Crystal & Space group & Case & Functional & Remark & Atomic volume [Å^3/atom] & experiment \\
\hline
orthorhombic CdHgSSe & #25 & - & PET-MAD-S 1.6 (machine-learned potential) & - & 28 & - \\
L12 FePt3 & #221 & - & PBEsol & not the ground state & 14 & volume = 14.42 Å³/atom (diffraction) \\
orthorhombic TiNiGe & #62 & -0.75% biaxial strain in the (001) plane & r2SCAN+rVV10 & - & 13 & - \\
orthorhombic PbCd2Se3 & #44 & - & rev-vdW-DF2 & - & 33 & - \\